First-principles data

| formula | space group | case | measured | theory | remark | result |
|---|---|---|---|---|---|---|
| rutile vanadium(IV) oxide | P42/mnm, tetragonal | +1% [100] uniaxial strain | - | PBE | - | net spin moment 0.3 μ_B/atom |
| Hf2ZrS5Te | P3m1, trigonal | biaxially strained by +0.8% in the (0001) plane | - | PBE+D3(BJ) | - | density of states within about 0.2 eV of the Fermi energy 0.154 states/eV per atom; strain energy per atom 1.209 meV atom⁻¹; average in-plane stress (σ_xx + σ_yy)/2 (tensile > 0) 1.036 GPa |
| Fe3Co3Si2 | R3m | -1% biaxial strain in the (0001) plane | - | BLYP | - | density of states within about 0.2 eV of the Fermi energy 0.527 states/eV per atom; DOS spin polarization near E_F -20.04 %; largest on-site spin moment 2.697 Bohr magnetons |
| ordered Ba0.5Sr0.5HfO3 | Amm2, orthorhombic | - | - | HSEsol | - | calculated electronic band gap 5.2 eV |
| Pt3PdGeSi3 | Pm, monoclinic | biaxially strained by +1% in the (010) plane | - | SCAN | - | average volume per atom 15 A^3/atom |
| Co3PdSi4 | R3, rhombohedral | biaxially strained by +1% in the (10-10) plane | - | WC | - | density of states within about 0.2 eV of the Fermi energy 0.431 states/eV per atom; strain energy per atom 2.691 meV atom⁻¹; average in-plane stress (σ_xx + σ_yy)/2 (tensile > 0) 3.556 GPa |
| Pd3Fe | Pm-3m | on the lattice of Ni3Fe | - | PBEsol | - | density of states within about 0.2 eV of the Fermi energy 0.984 states/eV per atom; ⟨v_F⟩ 3.073 10⁵ m/s; DOS spin polarization near E_F -51.87 %; Hill-averaged shear modulus G_H 203.2 GPa; Young's modulus (Voigt–Reuss–Hill average) 554.5 GPa; stiffness matrix element C11 827.1 GPa |
| In2AlN2As | Pm, monoclinic | biaxially strained by +0.8% in the (010) plane | - | r²SCAN | - | density of states within about 0.4 eV of the Fermi energy 0.109 states/eV per atom |
| FeNiO2 | P4/mmm, tetragonal | - | - | PBE | - | net spin moment 1.5 μ_B/atom |
| Ga4N3Sb | P3m1, trigonal | - | - | r²SCAN | - | density of states within about 0.2 eV of the Fermi energy 0.125 states/eV per atom |
| ordered Sr3Sn0.5Ge0.5O | Pmma, orthorhombic | Pmma chemical order, 33% hetero-pairs | - | PBEsol | - | ΔH_f -1.5 eV/atom |
| Zr2PdNi | P4/mmm, tetragonal | - | - | PET-OMat-S (machine-learned potential) | - | ΔH_f -0.5 eV/atom |
| TaNbO5 | Pmmm, orthorhombic | - | - | SevenNet-l3i5 (machine-learned potential) | - | ΔH_f -2.7 eV/atom |
| Hf3SnO8 | C222, orthorhombic | - | - | r²SCAN | - | average volume per atom 14 A^3/atom |
| SrSnS3 | P63/mmc, hexagonal | - | - | PBEsol | - | ΔH_f -0.9 eV/atom |
| zinc-blende ZnO | - | +1.5% [111] uniaxial strain | unstrained ZnO (zinc-blende, F-43m): a = 4.47 Å; unstrained ZnO (zincite, P63mc): density 5.675 g/cm³ (at STP) | PBEsol | - | cell length a 4.568 Å; mass per unit volume 5.674 g/cm³; average nearest-neighbor distance 1.978 Å; min. Zn–1NN distance 1.978 Å; largest Zn–ligand distance in the first coordination shell 1.979 Å; mean transverse strain ε_trans -0.462 % |
| Li2Ca2SbAs | Pmm2 | - | - | PBE | - | largest Ca–ligand distance in the first coordination shell 3.473 Å |
| GaAlO3 | Cm, monoclinic | - | GaAlO3 (alloy, R-3c): band gap 6.45 eV (film, XPS energy-loss onset) | PBE0@PBE | - | calculated electronic band gap 5.7 eV |
| B3N2P | Cm, monoclinic | - | - | GFN1-xTB (tight binding) | doubtful | directionally averaged hole effective mass (harmonic mean) 0.671 m₀ |
| PtCo6CuAl8 | Pmmm, orthorhombic | - | - | PBE | - | density of states within about 0.4 eV of the Fermi energy 0.430 states/eV per atom |
| PbSrZr2O6 | Cmmm, orthorhombic | - | - | LDA | - | ΔH_f -3.3 eV/atom |
| YGaN2 | R-3m, rhombohedral | - | - | rev-vdW-DF2 | - | ΔH_f -1.0 eV/atom |
| ordered Cd0.5Zn0.5S | P3m1, trigonal | -3.6% [0001] uniaxial strain, lateral dimensions fixed | - | PBEsol | - | average nearest-neighbor distance 2.344 Å; min. Cd–1NN distance 2.455 Å; largest Cd–ligand distance in the first coordination shell 2.473 Å |
| BaSr2Hf3O9 | P-3m1, trigonal | - | - | r²SCAN | - | ΔH_f -3.7 eV/atom |
| RuNiGe2 | Pmn21, orthorhombic | at 10 GPa | - | r²SCAN | - | average volume per atom 13 A^3/atom |
| IrCuAl6 | P-6m2, hexagonal | at 6 GPa | - | PBE | - | density of states within about 0.2 eV of the Fermi energy 0.320 states/eV per atom |
| baddeleyite-type TiO2 | P21/c | - | TiO2 (phase not stated): band gap 3.0 eV (bulk) | LAK | - | calculated electronic band gap 2.8 eV |
| TiCu | R-3m, rhombohedral | - | TiCu (P4/nmm): formation enthalpy -19.2 kJ/mol (powder, high-temperature calorimetry) | PBEsol | doubtful: it includes the strain energy of another functional's geometry | ΔH_f 0.1 eV/atom |
| germanium(II) sulfide (GeS) | - | 2D sheet, lattice fixed to that of GeSe | - | PBE0@PBE | - | ionization energy 6.0 eV |
| YScIn2N4 | Pmm2, orthorhombic | - | - | PBE | - | Debye temperature derived from elastic moduli 516.4 K |
| ordered Mg0.5Zn0.5O | R-3m, rhombohedral | -1% [0001] uniaxial strain | - | rigid-ion Morse (force field) | - | average volume per atom 9 A^3/atom |
| Cu2NF | P-4m2 | -1.6% biaxial strain in the (001) plane | - | PBEsol | - | density of states within about 0.2 eV of the Fermi energy 0.322 states/eV per atom; ⟨v_F⟩ 3.529 10⁵ m/s |